First-principles data

Formula  Symmetry  Case  Method  Remark  Result  experiment
ordered Mg₀.₅Zn₀.₅S  P3m1  under uniaxial strain of +3% in the [1-100] direction, other dimensions fixed  vdW-DF-cx  -  theoretical direct band gap 2.335 eV  -
CdZn₂HgSSe₃  Cm  (001)-plane biaxial strain: +1.5%, cell clamped out of plane  r2SCANh  -  theoretical direct band gap 1.257 eV  -
PbNa₂GeCl₆  R3  -  DFT-PBEsol  -  theoretical direct band gap 2.857 eV  -
HfPb₂GeN₄  Cm  lattice parameters set to Sn₂HfGeN₄ values  DFT-r2SCAN  -  theoretical direct band gap 2.530 eV  -
ZnO  R3m  -  SCAN+rVV10  -  theoretical direct band gap 1.096 eV  ZnO (P63mc): band gap 3.2 eV (bulk)
Sc₂O₂S  P-3m1  -  MVS  -  theoretical direct band gap 3.520 eV  -
HfSnO₄  Pmn2₁  -  DD-RSH-CAM  -  theoretical direct band gap 5.442 eV  -
Al₂BPAs₂  P3m1  -  revM11  -  theoretical direct band gap 5.503 eV  -
GaN  -  -  M06-SX  -  theoretical direct band gap 3.578 eV  band gap 3.4 eV (bulk)
GaInLi₂Se₄  I-4  ε_[001] = +1%, uniaxial  DFT-HSE06  -  theoretical direct band gap 2.849 eV  -
zinc blende Si₀.₅Ge₀.₅  -  ε_[001] = +3.6%, uniaxial  GFN1-xTB (tight binding)  -  theoretical direct band gap 1.698 eV  -
RbAgTe  P-6m2  -  DFT-r2SCAN  -  theoretical direct band gap 0.874 eV  -
SnIn₂MgAs₄  I-42m  (001)-plane biaxial strain: +1.5%, cell clamped out of plane  GW (G0W0@HSE06)  -  theoretical direct band gap 0.813 eV  -
Zn₂MgBeS₄  P-42m  ε_biax = -1.5% in the (100) plane  DFT-HSE06  -  theoretical direct band gap 4.138 eV  -
Ga₂Ru  Fddd  at 3 gigapascals  revPBE0  -  theoretical direct band gap 2.168 eV  -
AlCdSbSe  R3m  ε_biax = -3% in the (0001) plane  CAM-B3LYP  -  theoretical direct band gap 3.608 eV; strain energy per atom 19.51 meV atom⁻¹; ⟨σ∥⟩ (tension positive) -3.726 GPa  -
Zn₄CsP₃  P4/mmm  ε_[001] = +2.4%, uniaxial  WC  doubtful: the gap is so narrow that the bands may be crossed or inverted  theoretical direct band gap 0.121 eV  -
BiLuO₃  R-3  at 2 gigapascals  DFT-HSE06  -  theoretical direct band gap 3.643 eV  -
InAl3P4  Pmm2  -  DFT-HSE06  -  theoretical direct band gap 2.206 eV  -
InScK₂I₄Br₂  P-1  lattice parameters set to Rb₂ScInI₄Br₂ values  DFT-r2SCAN  -  theoretical direct band gap 2.319 eV  -
ZnSiPSb  Cc  -1.5% biaxial strain in the (001) plane  HISS+SOC  -  theoretical direct band gap 1.777 eV  -
Sc2InAlN4  P3m1  -  DFT-r2SCAN  -  theoretical direct band gap 2.180 eV  -
ordered PbSe₀.₅Te₀.₅  Pmm2  -  HISS  -  theoretical direct band gap 0.922 eV  PbSe0.5Te0.5 (alloy, Fm-3m): band gap 0.3 eV (300 K, optical gap)
half-Heusler CaLiP  -  -  DD-r2SCANH  -  theoretical direct band gap 3.330 eV  -
AlGaCdSSe₃  P1  ε_biax = +2% in the (001) plane  r2SCAN+D3(BJ)  -  theoretical direct band gap 2.376 eV  -
2H-CuYO₂  P6₃/mmc  ε_biax = +1.6% in the (10-10) plane  DFT-HSE06  -  theoretical direct band gap 4.128 eV  -
TlMgRbF₄  I4mm  ε_biax = +2.4% in the (001) plane  DFT-HSE06  -  theoretical direct band gap 5.521 eV  -
α-PbO2-type SnO2  Pbcn  -  HISS  -  theoretical direct band gap 4.653 eV  SnO2 (Pbcn): band gap 3.74 eV (film, optical transmission)
ordered CdS₀.₇₅Te₀.₂₅  Cm  ε_[100] = -1.5%, uniaxial  DFT-PBEsol  -  theoretical direct band gap 0.400 eV  -
Pb2HgSn3Se6  C2/m  -1% uniaxial strain along [010]  ωB97X  -  theoretical direct band gap 4.909 eV  -
AlSc₂Ga₂N₅  R3m  at 12 gigapascals  evGW0@r2SCAN  -  theoretical direct band gap 2.744 eV  -
ferroelectric LiTaO3  R3c  -0.8% biaxial strain in the (10-10) plane  GW (G0W0@PBEsol)  -  theoretical direct band gap 5.591 eV  unstrained LiTaO3 (R3c): smallest direct gap 4.9 eV (298 K)